First-principles data

Experimentally, unstrained CrSi2 (P6222) has a smallest direct gap of 0.67 eV (optical absorption). Within DFT (PBEsol), chromium disilicide (CrSi$_2$) [Fddd, orthorhombic] (+3% biaxial strain in the (001) plane) (remark: doubtful: the gap is so narrow that the bands may be crossed or inverted) is found to have a calculated direct band gap of 0.625 eV.
Within mBJ, ordered SnSe$_{0.5}$S$_{1.5}$ [R$\bar{3}$m, rhombohedral] is found to have a calculated direct band gap of 1.552 eV.
LuKO$_2$ [P6$_3$/mmc, hexagonal] (+6.75% shear strain between [1-100] and [11-20]) was studied in HSE06 hybrid DFT, where its calculated direct band gap equals 5.207 eV, its E$_{strained}$ − E$_{unstrained}$ equals 17.27 meV per atom and its tangential stress equals 5.314 GPa.
In experiments on unstrained Sr2PbO4 (orthorhombic Pbam), the band gap is 1.75 eV (powder, 300 K, UV-Vis diffuse reflectance). Within revPBE0, strontium orthoplumbate (Sr$_2$PbO$_4$) [P2$_1$/m, monoclinic] (on the lattice of Sr2GeO4) is found to have a calculated direct band gap of 4.253 eV.